DFT results

GGA-PBEsol run on palladium ditelluride (PdTe₂) [P3̄m1, trigonal], -3% equibiaxial strain in (101̄0) (remark: doubtful) finished: strain energy = 12.73 meV per atom
r²SCAN run on ScGa5B2N8 [P3m1] finished: electron effective mass = 0.87 m_e
WC run on magnesium germanium phosphide (MgGeP₂) [I4̄2d, tetragonal] finished: formation energy = -0.31 eV/atom
MACE-MPA-0+D3(BJ) (machine-learned potential) run on Th2NAsO [Cm] finished: Hill-averaged shear modulus GH = 65.82 GPa, VRH-averaged elastic modulus E = 167.6 GPa, highest Gamma-point phonon wavenumber of the calculated cell = 485.1 cm⁻¹, ΔE relative to the P3m1 configuration = 0.490 meV per atom, Poisson's ratio (Voigt–Reuss–Hill average) = 0.273, longitudinal acoustic velocity (polycrystalline average) = 4.660 km s⁻¹
r²SCAN run on CrNi6Bi [P4/mmm] finished: mean atomic volume = 12.4 Å³/atom
WC run on CaTiCl6 [R-3m] (remark: doubtful: it relaxed to a cell whose proportions differ from the given one's by over 8%) finished: formation energy = -1.99 eV/atom
PET-OMat-S (machine-learned potential) run on V₆CrGe [P3, trigonal] finished: compression modulus = 185 GPa
EAM (force field) run on Ag₅Cu₃ [P2/m, monoclinic], +1.6% equibiaxial strain in (001) finished: mean atomic volume = 15.3 Å³/atom
r²SCAN run on L12 triiron aluminide finished: DOS within ~0.2 eV of EF = 0.388 states/eV per atom, spin polarization ratio near the Fermi energy = -41.74 %, largest atomic spin magnetic moment = 2.566 μ_B; vs observed: Fe3Al (D03, Fm-3m): ordered moment 1.46 μB (for Fe, Fe1 site)
HSE06 run on Ta₃Co [Cmcm, orthorhombic] (remark: doubtful: a missing or small moment may come from starting with too little spin, or none) finished: DOS within ~0.2 eV of EF = 0.859 states/eV per atom
GW (G₀W₀@HSE06) run on MgCdZn₄Se₆ [P3m1, trigonal] finished: calculated minimum direct band gap = 2.441 eV
HSE06 run on Zr₆C [P3̄1m, trigonal] finished: compression modulus = 107 GPa
GGA-PBEsol run on niobium oxide arsenate (NbAsO₅) [P4/nmm, tetragonal] finished: Hill-averaged shear modulus GH = 53.49 GPa, VRH-averaged elastic modulus E = 137.2 GPa, C11 = 249.5 GPa, C12 = 61.28 GPa, C13 = 62.25 GPa
GLLB-SC run on KTlO [C2/m], -0.8% uniaxial strain along [100] finished: harmonic average of the effective mass of holes over crystal directions = 1.870 m_e
GGA-PBEsol run on Hg₄Se₃S [P4̄3m, cubic] finished: Hill-averaged shear modulus GH = 14.27 GPa, VRH-averaged elastic modulus E = 39.31 GPa, C11 = 63.80 GPa, C12 = 48.41 GPa, C44 = 21.55 GPa, Poisson's ratio (Voigt–Reuss–Hill average) = 0.378
SCAN+rVV10 run on ScBi3Ru2O9 [C2/m] finished: calculated Eg = 0.00 eV
GGA-PBEsol run on MoReSe₄, free-standing 2D crystal finished: electron work function = 4.34 eV
r²SCAN run on CsKGe₂P₂ [P3m1, trigonal] finished: harmonic average of the effective mass of holes over crystal directions = 0.390 m_e, median ħω of optical transitions = 4.018 eV
PBEsol+DMFT run on SrCoF4 [Cmcm] finished: maximum PM-phase persistent d-shell moment = 2.922 μ_B, maximum short-time (τ = 0) d-shell moment = 2.935 μ_B
MACE-MPA-0 (machine-learned potential) run on MnCu₇ [I4/mmm, tetragonal] finished: Hill-averaged shear modulus GH = 49.45 GPa, VRH-averaged elastic modulus E = 131.9 GPa, highest Gamma-point phonon wavenumber of the calculated cell = 247.9 cm⁻¹, Poisson's ratio (Voigt–Reuss–Hill average) = 0.334, longitudinal acoustic velocity (polycrystalline average) = 4.862 km s⁻¹, transverse sound velocity vt of the polycrystalline aggregate = 2.430 km s⁻¹
r²SCAN run on SrHfSb₂O₈ [P3̄, trigonal], keeping the SrHfP₂O₈ lattice finished: absorption edge at α = 10 μm⁻¹ = 3.854 eV, reflectance (589 nm) = 11.98 %, index of refraction at 589 nm = 2.058, Im(ñ) at 589 nm = 0.000, index of refraction at 193 nm = 2.037, Im(ñ) at 193 nm = 0.363
GGA-PBEsol run on calcium pyroniobate (Ca₂Nb₂O₇) [C2/m, monoclinic], +2% equibiaxial strain in (001) finished: mean atomic volume = 16.1 Å³/atom; vs observed: unstrained Ca2Nb2O7 (Pna21): volume 12.72 Å³/atom (diffraction)
vdW-DF-C09 run on Hf₂Mn₄Al₃ [P3̄m1, trigonal] (remark: doubtful: it includes the strain energy of another functional's geometry) finished: formation energy = -0.24 eV/atom
mBEEF run on HfZrNb₂N₄ [P3m1, trigonal], keeping the HfZrRu₂N₄ lattice finished: calculated Eg = 0.00 eV